First-principles data

Mg2HgZnS4 (Cm, #8), same cell size and shape as Mg2HgZnSe4 | PBE0@PBE | calculated energy band gap 2.87 eV
CaSnO3 (R-3, #148), uniaxial strain ε = +0.5% along [0001] | GGA-PBEsol | atomic volume 13.4 Å3/atom; vs experiment: unstrained CaSnO3 (R-3): volume = 13.29 Å³/atom (diffraction)
GeSi4C4Sn (P3m1), +1.6% biaxial strain in the (11-20) plane | SevenNet-0 (machine-learned potential) | atomic volume 13.7 Å3/atom
Ga2AlNP2 (Imm2), at 20 GPa | SevenNet-0 (machine-learned potential) (remark: without LO-TO splitting) | highest phonon wavenumber at q = 0 (without LO–TO splitting) 594 cm^-1